Calculated properties

crystal & space group & case & theory & remark & result & lab value \\
\hline
Zn$_2$SSe(11-20) slab & R3m & d$_{slab}$ = 3.9 Å & HSE06@PBE & - & computed bandgap energy 3.6 eV & - \\
rutile TiO$_2$ & P4$_2$/mnm & vanadium substitutional on titanium, 1-in-8 replacement & AM05 & doubtful: it includes the strain energy of another functional's geometry & substitutional energy 2.4 eV & - \\
Al$_2$SrSi$_2$ & P-3m1 & - & PBE & - & unit-cell edge length a 4.207 angstrom; unit-cell parameter c 7.437 angstrom & a = 4.183, c = 7.41 Å (single crystal, 90 K, single-crystal diffraction) \\
AlB2-type NbB2 & P6/mmm & Zr substituting for Nb, 1 in 8 & r2SCAN+D3(BJ)-ATM & - & electronic DOS in a window of about ±0.4 eV centered on the Fermi energy 0.308 states/eV per atom & - \\
NbS & P-6m2 & Ta$_\text{Nb}$ defect, 12.5% Ta substitution & r²SCAN & - & electronic DOS in a window of about ±0.4 eV centered on the Fermi energy 0.575 states/eV per atom & - \\
SnSi3Ge3C & Cm & - & PET-MAD-S 1.6 (machine-learned potential) & doubtful: the cell and its end members may not have kept one structure & E$_{mix}$ (ref. SnSi$_3$Ge$_4$ and SnSi$_3$C$_4$, both Cm) 135.7 meV/atom & - \\
GdNaSSe(11-20) slab & R3m & d$_{slab}$ = 4.1 Å & PBEsol & - & net magnetic moment μ 1.8 μB per atom & - \\
InScN$_2$(10-10) slab & R-3m & d$_{slab}$ = 4.7 Å & vdW-DF-C09 & doubtful: it includes the strain energy of another functional's geometry & specific surface energy 2.9 J m⁻² & - \\